Calculated properties

compound  symmetry  system  theory  remark  volume [Å³ per atom]  observed
Cs4Na2Li2TeSe3  Fmm2, orthorhombic  under 3 GPa  r²SCAN  -  29.6  -
NiInBi  P6_3mc, hexagonal  -  HSE  -  22.0  -
NaS (sodium disulfide)  P-6m2, hexagonal  -  GGA-PBEsol  -  22.1  NaS (R-3m): volume 26.23 Å³/atom (diffraction)
BaNiSn3  I4mm, tetragonal  -  AM05  -  24.8  -
LaAuZnGa2  I-4m2, tetragonal  -  LDA  -  19.2  -
MoRuNi2  C2/m, monoclinic  -  GGA-PBEsol  -  12.3  -
Ti2MoNi  Fm-3m, cubic  -  GGA-PBEsol  -  14.1  -
Sc2ZrPt3  Immm, orthorhombic  -  GGA-PBEsol  -  18.4  -
Ge5S2Te3  Cm, monoclinic  -  LDA  -  23.2  -
TiIrGe  F-43m, cubic  -  r²SCAN  -  17.3  -
Si3Ge7  R3m, rhombohedral  -2% (0001) biaxial strain  Tersoff (force field)  -  21.1  -
Mg2AgGaTe4  I-42m, tetragonal  +4.5% [001] uniaxial strain  HSE  -  32.7  -
Pt3S2Se4  P3m1, trigonal  -  rev-vdW-DF2  -  20.2  -
AgInSTe  Cc  -  r2SCAN+SOC  -  29.0  -
TeS2 (tellurium disulfide)  P-3m1, trigonal  -  r2SCAN+D3(BJ)  -  24.3  -
Cs3PS3  R3m  -  GGA-PBEsol  -  32.6  -
anti-CdI2-type Ti2O  P-3m1  -  LDA  -  11.6  -
CaNiSe2  Cmcm, orthorhombic  -  r²SCAN  -  22.7  -
MgBe4S2Se3  R3m, rhombohedral  -  PET-OMAD-S+D3(BJ) (machine-learned potential)  -  16.8  -
TaAg2  Cmcm, orthorhombic  -  optPBE-vdW  -  17.8  -
GaBNP  P3m1, trigonal  -1.5% (10-10) biaxial strain  GGA-PBEsol  -  11.4  -
AuCuZn4  C2/m, monoclinic  -  GGA-PBEsol  -  13.8  -
AlBF4  I-42m  -  HSE  doubtful: two programs disagree under PBEsol  16.4  -
half-Heusler HfPtGe  -  +2.4% [001] uniaxial strain  LDA  -  18.6  -
MgHgSe2  P3m1, trigonal  -  SOGGA11  -  30.1  -
Nb2Se5  C2/c  -  r²SCAN  -  25.1  -
KInSi  P-6m2, hexagonal  -  GGA-PBEsol  -  30.9  -
NbWMoMn  Imm2, orthorhombic  -  GGA-PBEsol  -  14.7  -
Ti2RuNiAl2  P-6m2, hexagonal  -  LDA  -  13.7  -
GaPO4 (gallium phosphate)  I-4, tetragonal  +1% [110] uniaxial strain  GGA-PBEsol  -  15.1  unstrained GaPO4 (P3121): volume 12.60 Å³/atom (173 K, diffraction)
MgSn2O5  Cmcm, orthorhombic  -  GGA-PBEsol  -  13.1  -
Mg6NPSb2  Fm-3m  -  r²SCAN  -  19.3  -